r2SCAN gives AlB2-type molybdenum diboride an a-axis lattice constant of 3.020 Å and a unit cell dimension c of 3.317 Å. In the lab, it shows a = 3.05 Å (AlB2 (C32) type, boron-deficient, near 70 at.% B, X-ray diffraction).

r2SCAN predicts that La3Cu4P4 in Immm has an a-axis lattice constant of 4.056 Å, a unit cell dimension b of 4.200 Å and a unit cell dimension c of 23.57 Å.

r2SCAN predicts that ZrAg4 in I4/m has an a-axis lattice constant of 6.610 Å, a unit cell dimension c of 4.110 Å, a ρ_calc of 9.667 g cm⁻³, an average distance from each atom to its closest neighbor of 2.922 Å and a minimum atomic pair distance r_min of 2.919 Å.

r2SCAN gives a Ni(Rh) center (site 1 of 2) in Rh2CoAl4 in P4/mmm (substitution level 1/8) an a-axis lattice constant of 4.137 Å, a unit cell dimension c of 5.741 Å, an average distance from the dopant site to its 8 nearest neighbors of 2.481 Å and a volume change per atom of -0.191 %.

r2SCAN predicts that MoIr2 in Pnma has an a-axis lattice constant of 4.781 Å, a unit cell dimension b of 4.376 Å and a unit cell dimension c of 8.334 Å.

r2SCAN+rVV10 predicts that a Sn(Ge) center in germanium difluoride (GeF2) in P2_12_12_1 (12.5% Sn doping) has an a-axis lattice constant of 4.531 Å, a unit cell dimension b of 5.132 Å, a unit cell dimension c of 8.011 Å, an average distance from the dopant site to its 2 nearest neighbors of 2.152 Å and a volume change per atom of 1.810 %.

r2SCAN gives TaNbSi in Fmmm an a-axis lattice constant of 5.072 Å, a unit cell dimension b of 8.738 Å, a unit cell dimension c of 8.747 Å, a ρ_calc of 10.35 g cm⁻³, an average distance from each atom to its closest neighbor of 2.604 Å and a minimum atomic pair distance r_min of 2.536 Å.

r2SCAN predicts that Ta2NbW3 in Cmmm has an a-axis lattice constant of 4.573 Å, a unit cell dimension b of 13.67 Å and a unit cell dimension c of 6.446 Å.

PBEsol predicts that a Ce(Sr) center in strontium orthostannate (Sr2SnO4) in P4_2/ncm (substitution level 1/8) has an a-axis lattice constant of 5.855 Å, a unit cell dimension c of 12.33 Å, an average distance from the dopant site to its 7 nearest neighbors of 2.525 Å and a volume change per atom of 2.132 %.

r2SCAN gives a Sc(Cu) center in CaCuO2 in P4/mmm (substitution level 1/8) an a-axis lattice constant of 3.884 Å, a unit cell dimension c of 3.147 Å, an average distance from the dopant site to its 4 nearest neighbors of 1.990 Å and a volume change per atom of 2.109 %.

r2SCAN gives a Cd(Pd) center (5-fold site) in La2Pd3TiGe4 in C222 (substitution level 1/9) an a-axis lattice constant of 6.126 Å, a unit cell dimension b of 6.113 Å, a unit cell dimension c of 10.73 Å, an average distance from the dopant site to its 5 nearest neighbors of 2.692 Å and a volume change per atom of 1.534 %.

r2SCAN predicts that an As(S) center (site 2 of 3) in Mg2Pb4S3Se3 in P1 (substitution level 1/6) has an a-axis lattice constant of 4.100 Å, a unit cell dimension b of 7.094 Å, a unit cell dimension c of 11.09 Å, an average distance from the dopant site to its 6 nearest neighbors of 2.949 Å and a volume change per atom of -0.010 %.

PBEsol gives a Lu(La) center in lanthanum vanadate (LaVO4) in P2_1/c (substitution level 1/4) an a-axis lattice constant of 6.634 Å, a unit cell dimension b of 7.149 Å, a unit cell dimension c of 8.236 Å, an average distance from the dopant site to its 9 nearest neighbors of 2.471 Å and a volume change per atom of -3.429 %.

PBEsol gives a W(Mo) center in MoCo4Pt in F-43m (substitution level 1/4) an a-axis lattice constant of 6.523 Å, an average distance from the dopant site to its 16 nearest neighbors of 2.732 Å and a volume change per atom of -0.062 %.

r2SCAN gives a Pb(Nb) center in NbPdSi in Pnma (25% Pb doping) an a-axis lattice constant of 6.694 Å, a unit cell dimension b of 3.744 Å, a unit cell dimension c of 7.676 Å, an average distance from the dopant site to its 13 nearest neighbors of 3.040 Å and a volume change per atom of 6.395 %.

r2SCAN gives a Sn(In) center in LiCd2InTe4 in I-42m (substitution level 1/4) an a-axis lattice constant of 6.556 Å, a unit cell dimension c of 12.88 Å, an average distance from the dopant site to its 4 nearest neighbors of 2.932 Å and a volume change per atom of 0.618 %.

r2SCAN predicts that a S(Se) center (next to 3 Cu and 1 Ge) in copper germanium selenide (Cu2GeSe3) in Cmc2_1 (substitution level 1/18) has an a-axis lattice constant of 11.68 Å, a unit cell dimension b of 6.771 Å, a unit cell dimension c of 6.482 Å, an average distance from the dopant site to its 4 nearest neighbors of 2.268 Å and a volume change per atom of -0.902 %.

r2SCAN gives In3Ga4PAs6 in P1 an a-axis lattice constant of 4.117 Å, a unit cell dimension b of 9.225 Å and a unit cell dimension c of 10.08 Å.

r2SCAN predicts that Ca3Ag2Al9 in C2/m has an a-axis lattice constant of 13.56 Å, a unit cell dimension b of 9.870 Å and a unit cell dimension c of 4.431 Å.

PBEsol gives an Au(Ir) center (site 1 of 2) in Ir3Co11 in P-6m2 (8.33% Au doping) an a-axis lattice constant of 2.572 Å, a unit cell dimension c of 28.12 Å, an average distance from the dopant site to its 12 nearest neighbors of 2.605 Å and a volume change per atom of 0.608 %.

r2SCAN predicts that SrPdAg in Imma has an a-axis lattice constant of 5.582 Å, a unit cell dimension b of 5.834 Å, a unit cell dimension c of 8.021 Å, a ρ_calc of 7.677 g cm⁻³, an average distance from each atom to its closest neighbor of 2.982 Å and a mean bond length at the Sr site for 16-fold coordination of 3.377 Å.

r2SCAN+D3(BJ) gives 1T'-molybdenum ditelluride an a-axis lattice constant of 6.323 Å, a unit cell dimension b of 3.494 Å, a unit cell dimension c of 13.98 Å, a ρ_calc of 7.560 g cm⁻³, an average distance from each atom to its closest neighbor of 2.733 Å and an angle between the a and c axes of the conventional cell of 92.96 degrees. Experimentally, it has a = 6.339, b = 3.466, c = 13.844 Å (1T' monoclinic, X-ray diffraction, on the paper's own axes) and a density of 7.67 g/cm³ (β, monoclinic).

r2SCAN gives a Ta(Y) center (13-fold site) in Y4Ir3Au in P4/mmm (25% Ta doping) an a-axis lattice constant of 3.340 Å, a unit cell dimension c of 14.28 Å, an average distance from the dopant site to its 13 nearest neighbors of 3.001 Å and a volume change per atom of -3.885 %.

r2SCAN gives a Sn(Al) center (site 2 of 3) in Al3P2As in Cmc2_1 (substitution level 1/36) an a-axis lattice constant of 3.935 Å, a unit cell dimension b of 20.35 Å, a unit cell dimension c of 6.434 Å, an average distance from the dopant site to its 4 nearest neighbors of 2.606 Å and a volume change per atom of 0.765 %.

r2SCAN gives CaLa2Cu3 in P4/mmm an a-axis lattice constant of 3.597 Å and a unit cell dimension c of 10.94 Å.

r2SCAN gives LaZnAl in C2/m an a-axis lattice constant of 10.73 Å, a unit cell dimension b of 4.665 Å, a unit cell dimension c of 7.680 Å, a ρ_calc of 5.550 g cm⁻³, an average distance from each atom to its closest neighbor of 2.822 Å and an angle between the a and c axes of the conventional cell of 134.0 degrees.

r2SCAN predicts that an I(Te) center in tetragonal indium monotelluride (substitution level 1/16) has an a-axis lattice constant of 8.634 Å, a unit cell dimension c of 7.217 Å, an average distance from the dopant site to its 2 nearest neighbors of 2.987 Å and a volume change per atom of 1.227 %.

r2SCAN gives Y6RhZn in C2/m an a-axis lattice constant of 6.983 Å, a unit cell dimension b of 6.983 Å and a unit cell dimension c of 9.710 Å.

r2SCAN gives Ir substituting for Sn in SnS2 in I41/amd (1 in 8) an a-axis lattice constant of 7.356 Å, a unit cell dimension c of 10.39 Å, an average distance from the dopant site to its 6 nearest neighbors of 2.376 Å and a volume change per atom of -1.155 %.

r2SCAN gives Ta7Mo in P2/m an a-axis lattice constant of 2.858 Å, a unit cell dimension b of 9.248 Å and a unit cell dimension c of 5.451 Å.

r2SCAN gives In substituting for Zn in Mg5ZnO6 in P4/mmm (1 in 4) an a-axis lattice constant of 3.006 Å, a unit cell dimension c of 12.81 Å, an average distance from the dopant site to its 6 nearest neighbors of 2.209 Å and a volume change per atom of 2.947 %.

PBEsol predicts that a Si(Ga) center (site 2 of 3) in La2NiGa8 in Cmmm (substitution level 1/24) has an a-axis lattice constant of 6.094 Å, a unit cell dimension b of 6.105 Å, a unit cell dimension c of 11.37 Å, an average distance from the dopant site to its 12 nearest neighbors of 3.049 Å and a volume change per atom of -0.310 %.